How well do first-principles methods describe SrMnBi2 (I4/mmm)?

Volume: calculated: DFT-PBE 30.28 Å³/atom; DFT-r2SCAN 30.62 Å³/atom; r2SCAN+rVV10 29.9 Å³/atom | measured: 30.32 Å³/atom (diffraction)